* Al4GaP5 (No. 160): PBEsol total (electronic + ionic) dielectric constant 10.9
* ZnMgO2 (No. 123), +2% uniaxial strain along [100], other dimensions held: LDA total (electronic + ionic) dielectric constant 16.6
* Zn4Te3S (No. 215), -0.8% biaxial strain in the (001) plane: PBEsol (remark: doubtful) total (electronic + ionic) dielectric constant 11.4
* low quartz (silicon(IV) oxide): PBE total (electronic + ionic) dielectric constant 4.6 [observed: static permittivity 4.5 (quartz, at 1.8 GHz)]
* marcasite-type OsP2 (Pnnm), -1% uniaxial strain along [100]: PBEsol (remark: doubtful) total (electronic + ionic) dielectric constant 29.8
* potassium zinc trifluoride fluoroperovskite, -0.8% uniaxial strain along [001]: PBE total (electronic + ionic) dielectric constant 10.5 [observed: unstrained KZnF3 (Pm-3m): static permittivity 8.6 (single crystal, infrared reflectivity at room temperature)]
* TiSiO4 (Cmmm), on the lattice of GeSiO4: PBE (remark: doubtful) total (electronic + ionic) dielectric constant 49.3 [observed: Ti0.5Si0.5O2 (alloy): static permittivity 23 (sol-gel film calcined at 600 C, 0.5 kHz to 13 MHz, approximate)]
* HfSiC2 (No. 186), +0.5% biaxial strain in the (10-10) plane: r2SCAN total (electronic + ionic) dielectric constant 16.9
* ZnCs4Cl6 (No. 229): PBEsol total (electronic + ionic) dielectric constant 5.6
* rutile titanium(IV) oxide (No. 136): PBEsol (remark: doubtful) total (electronic + ionic) dielectric constant 449.9 [observed: static permittivity 100 (rutile, ceramic)]
* LiBr (lithium bromide) (No. 194): PBE+D2 total (electronic + ionic) dielectric constant 6.4 [observed: LiBr (Fm-3m): static permittivity 13.2 (table mostly at 300 K)]
* hexagonal YAlO3 (P63/mmc): r2SCAN total (electronic + ionic) dielectric constant 14.7 [observed: YAlO3 (Pnma): static permittivity 16 (300 K, at 10 GHz)]
* AlInCu2O4 (No. 12): PBE (remark: doubtful) total (electronic + ionic) dielectric constant 9.5
* CaCN2 (calcium carbodiimide) (No. 166), -1.2% uniaxial strain along [11-20]: PBE total (electronic + ionic) dielectric constant 8.3
* SnSiO4 (No. 82), +1% biaxial strain in the (110) plane: PBEsol total (electronic + ionic) dielectric constant 5.0
* rutile germanium(IV) oxide, +2% biaxial strain in the (100) plane, other dimensions held: PBE (remark: doubtful) total (electronic + ionic) dielectric constant 17.6 [observed: unstrained GeO2 (P42/mnm): static permittivity 14.5 (single crystal, in the basal plane, infrared reflectance)]
* BaS2 (barium disulfide) (No. 139): PBEsol (remark: doubtful) total (electronic + ionic) dielectric constant 15.0
* SnGe3O8 (P2): PBEsol total (electronic + ionic) dielectric constant 14.7
* HfLi2N2 (No. 164): PBE (remark: doubtful) total (electronic + ionic) dielectric constant 33.9
* Zn2Mg2SSe3 (No. 156), +1% biaxial strain in the (0001) plane: PBEsol total (electronic + ionic) dielectric constant 8.7
* AlSb (F-43m): PBE (remark: doubtful) total (electronic + ionic) dielectric constant 13.4 [observed: static permittivity 11.21 (300 K, from infrared measurement)]
* Al3Ga2As5 (No. 119), +1.6% biaxial strain in the (001) plane, other dimensions held: PBE (remark: doubtful) total (electronic + ionic) dielectric constant 14.5
* SnCoNb (No. 216), -0.75% biaxial strain in the (001) plane: PBEsol (remark: doubtful) total (electronic + ionic) dielectric constant 35.1
* AlBN2 (No. 115), +2% biaxial strain in the (110) plane: PBEsol total (electronic + ionic) dielectric constant 10.6
* CuSbOS (No. 160), at 4 GPa: PBE total (electronic + ionic) dielectric constant 22.7
* B1 lithium hydride, +1% biaxial strain in the (001) plane: PBEsol total (electronic + ionic) dielectric constant 14.5 [observed: unstrained LiH (Fm-3m): static permittivity 12.9 (298 K, 7Li isotope)]
* Be2C (diberyllium carbide) (No. 225), +2.4% biaxial strain in the (110) plane: PBEsol total (electronic + ionic) dielectric constant 15.9
* vaterite calcium carbonate (Ama2 model), at 10 GPa: PBE total (electronic + ionic) dielectric constant 8.0 [observed: CaCO3 (calcite, R-3c) at ambient pressure: static permittivity 8 (300 K)]
* BaZnF4 (barium zinc fluoride) (No. 36), +1% uniaxial strain along [100]: PBEsol total (electronic + ionic) dielectric constant 13.8
* Al3GaAs3Sb (No. 25): PBEsol (remark: doubtful) total (electronic + ionic) dielectric constant 13.6
* Al3PAs2 (No. 156): r2SCAN total (electronic + ionic) dielectric constant 10.0
* cubic perovskite CsCdF3 (Pm-3m), +1% biaxial strain in the (111) plane: PBE total (electronic + ionic) dielectric constant 10.3